Cd(C2H6OS)2(SCN)2 (P-1): calculated and measured properties

Volume. Calculations give 11.93 Å³/atom with r²SCAN+rVV10. Measurements give 12.65 Å³/atom (293 K, diffraction).